Computed values

We ran an estimate of Eu²⁺'s light (r²SCAN+U ΔSCF and a learned potential's force constants) on B7 Na3 O12 (#220) and found that its estimated energy difference between the Eu(II) absorption and emission maxima is 0.32 eV and its estimated Eu(II) PL linewidth at T = 300 K is 239 meV.
When a 32 µm thick 3C-GaN layer doped at 2 × 10¹⁵ cm⁻³ is calculated with DFT-PBEsol, the formation energy with respect to the binary compounds is 6.5 meV atom⁻¹.
When cesium tin chloride (CsSnCl3) (#62) is calculated with r²SCAN+rVV10, the mean atomic volume is 33.3 A^3/atom. In experiments on CsSnCl3 (Pm-3m), the volume is 33.35 Å³/atom (diffraction).
We ran DFT-PBE on NC–Si–O–Si–CN dimers at −1% strain and found that its strain plus steric repulsion energy is 1.08 eV per dimer and its E_ion is 8.27 eV.